Ga2Al2PAs3 (Pmm2, #25) / N12-SX / theoretical widest gap near the Fermi level 2.038 eV / theoretical gap between filled and empty levels 2.038 eV
Hg2Zn3Se5 (Cm), neutral Zn-on-Hg antisite, 30-atom cell / B3LYP+SOC / theoretical widest gap near the Fermi level 1.354 eV / theoretical gap between filled and empty levels 1.354 eV
Sr6Sn2O (P21/c) / HSE06 hybrid DFT / theoretical widest gap near the Fermi level 0.477 eV / theoretical gap between filled and empty levels 0.477 eV
indium gallium nitride (InGaN2) (Pm, #6), Cd atom occupying a Ga lattice site (CdGa) (site 2 of 3), 1/6 substitution / HSE06 hybrid DFT / theoretical widest gap near the Fermi level 0.907 eV / theoretical gap between filled and empty levels 0.000 eV [experiment: In0.5Ga0.5N (alloy, wurtzite, P63mc): band gap 1.75 eV (film, 295 K, optical absorption)]
rhombohedral BiAlO3 (R3c), P substituting for Al, 12.5% P / vdW-DF3-opt1 (remark: doubtful) / theoretical widest gap near the Fermi level 1.634 eV
barium cadmium antimonide (Ba2CdSb2) (Cmc2_1, #36), neutral vacancy on the Ba sublattice (VBa) (7-fold site), 30-atom supercell / HSE06 hybrid DFT / theoretical widest gap near the Fermi level 0.969 eV / theoretical gap between filled and empty levels 0.000 eV
lithium trivanadate (P2_1/m, #11) / HSE06 hybrid DFT / theoretical widest gap near the Fermi level 3.035 eV / theoretical gap between filled and empty levels 3.035 eV
CdZn3Se3Te (R3m), Ag substituting for Cd, 1 in 4 / HSE06 hybrid DFT / theoretical widest gap near the Fermi level 1.577 eV / theoretical gap between filled and empty levels 0.000 eV
cesium lutetium silver chloride (Cs2LuAgCl6) (Fm-3m, #225), neutral Cs-on-Ag antisite defect (CsAg), 40-atom supercell / r2SCAN+D3(BJ) / theoretical widest gap near the Fermi level 4.210 eV / theoretical gap between filled and empty levels 4.210 eV
Cs2PtF4Cl2 (I4/mmm, #139), Ba atom occupying a Cs lattice site (BaCs), 1/8 substitution / HSE03 / theoretical widest gap near the Fermi level 2.658 eV / theoretical gap between filled and empty levels 0.000 eV / net spin moment of the cell 0.999 μB / largest spin moment on one atom 0.150 μB
ilmenite-type zinc metasilicate, Fe atom occupying a Si lattice site (FeSi), 1/8 substitution / BEEF-vdW (remark: doubtful) / theoretical widest gap near the Fermi level 0.800 eV
InAlBP3 (Pmn2_1, #31) / HSE06 hybrid DFT / theoretical widest gap near the Fermi level 1.236 eV / theoretical gap between filled and empty levels 1.236 eV
cubic perovskite O3RbU, potassium on the rubidium site, sublattice concentration 1/7 / HSE06 hybrid DFT (remark: doubtful) / theoretical widest gap near the Fermi level 3.401 eV
KYRuH6 (F-43m), neutral O interstitial, 36-atom cell / HSE06 hybrid DFT / theoretical widest gap near the Fermi level 3.395 eV / theoretical gap between filled and empty levels 3.395 eV
Mg2AsPO7 (Cm, #8), neutral vacancy on the O sublattice (VO) (site 2 of 5), 55-atom supercell / RS-DDH / theoretical widest gap near the Fermi level 7.421 eV / theoretical gap between filled and empty levels 7.421 eV
Mg3Se2Te (Cc, #9) / BEEF-vdW / theoretical widest gap near the Fermi level 2.454 eV / theoretical gap between filled and empty levels 2.454 eV
K2TiWN4 (I-4), neutral N vacancy, 40-atom cell / DFT (PBEsol) / theoretical widest gap near the Fermi level 1.706 eV / theoretical gap between filled and empty levels 0.000 eV
strontium copper oxide (SrCu2O2) (I4_1/amd, #141), Sc atom occupying a Cu lattice site (ScCu), 1/12 substitution / PBE0 / theoretical widest gap near the Fermi level 1.754 eV / theoretical gap between filled and empty levels 1.459 eV [experiment: undoped SrCu2O2 (I41/amd): band gap 3.34 eV (polycrystal, spectroscopic ellipsometry)]
scandium aluminum nitride (Sc2AlN3) (Pmmn, #59), Ga atom occupying a Sc lattice site (GaSc) (site 2 of 2), 1/16 substitution / HSE06 hybrid DFT / theoretical widest gap near the Fermi level 1.589 eV / theoretical gap between filled and empty levels 1.589 eV
strontium yttrium oxide (Cmcm, #63) / HSE06 hybrid DFT / theoretical widest gap near the Fermi level 4.699 eV / theoretical gap between filled and empty levels 4.699 eV [experiment: SrY2O4 (Pnma): band gap 6.1 eV (vacuum-ultraviolet reflectance)]
2H-silver aluminate, In atom occupying an Al lattice site (InAl), 1/8 substitution / HSE06 hybrid DFT / theoretical widest gap near the Fermi level 2.698 eV / theoretical gap between filled and empty levels 2.698 eV [experiment: undoped AgAlO2 (Pna21): band gap 2.95 eV (powder)]
AgNCO (R-3, #148), B atom occupying a N lattice site (BN), 1/12 substitution / SCAN+rVV10 (remark: doubtful) / theoretical widest gap near the Fermi level 1.159 eV
Mg4Zn4S5Se3 (P3m1, #156), neutral vacancy on the Se sublattice (VSe) (site 3 of 3), 48-atom supercell / r2SCAN+rVV10 / theoretical widest gap near the Fermi level 1.993 eV / theoretical gap between filled and empty levels 1.993 eV
CdAl4P4Se (R3m, #160), S atom occupying a Se lattice site (SSe), 1/4 substitution / B3LYP / theoretical widest gap near the Fermi level 3.030 eV / theoretical gap between filled and empty levels 3.030 eV
indium gallium aluminum nitride (In4GaAl2N7) (Cm, #8), neutral vacancy on the In sublattice (VIn) (site 4 of 4), 28-atom supercell / HSE06 hybrid DFT / theoretical widest gap near the Fermi level 1.079 eV / theoretical gap between filled and empty levels 1.079 eV / net spin moment of the cell 3 μB / largest spin moment on one atom 0.715 μB
ScNiAlO4 (Imma), neutral O vacancy (2-fold site), 28-atom cell / DD-PBE0 (remark: not the ground state) / theoretical widest gap near the Fermi level 1.724 eV / theoretical gap between filled and empty levels 1.724 eV / net spin moment of the cell 8 μB / largest spin moment on one atom 1.706 μB
scandium aluminum nitride (Sc7AlN8) (Pmmm, #47), neutral vacancy on the Sc sublattice (VSc) (site 1 of 4), 32-atom supercell / HSE06 hybrid DFT (remark: doubtful: the moment doesn't fit the electron count, so bands are partly filled on this k-mesh) / theoretical widest gap near the Fermi level 0.541 eV / theoretical gap between filled and empty levels 0.000 eV / net spin moment of the cell 1.75 μB / largest spin moment on one atom 0.394 μB
Si7C (I-42m, #121), B atom occupying a C lattice site (BC), 1/8 substitution / GFN1-xTB (tight binding) / theoretical widest gap near the Fermi level 0.510 eV / theoretical gap between filled and empty levels 0.000 eV
scandium fluoride (Pm-3m, #221), Pb atom occupying a Sc lattice site (PbSc), 1/8 substitution / r2SCAN meta-GGA / theoretical widest gap near the Fermi level 3.401 eV / theoretical gap between filled and empty levels 0.134 eV
PbFCl-type CaFCl, neutral vacancy on the Cl sublattice (VCl), biaxially strained by +1.2% in the (001) plane, cell of 24 atoms / HSE06 hybrid DFT / theoretical widest gap near the Fermi level 4.944 eV / theoretical gap between filled and empty levels 1.038 eV / net spin moment of the cell 1 μB / largest spin moment on one atom 0.019 μB
zinc-blende CdTe (F-43m) / HSE06 hybrid DFT / theoretical widest gap near the Fermi level 1.573 eV / theoretical gap between filled and empty levels 1.573 eV [experiment: band gap 1.56 eV (bulk)]
6H-perovskite Ba3CaRu2O9, neutral interstitial Ca (Ca_i), 30-atom supercell / revM06 (remark: not the ground state; doubtful: a missing or small moment may come from starting with too little spin, or none) / theoretical widest gap near the Fermi level 3.856 eV / theoretical gap between filled and empty levels 3.856 eV / net spin moment of the cell 6 μB / largest spin moment on one atom 1.965 μB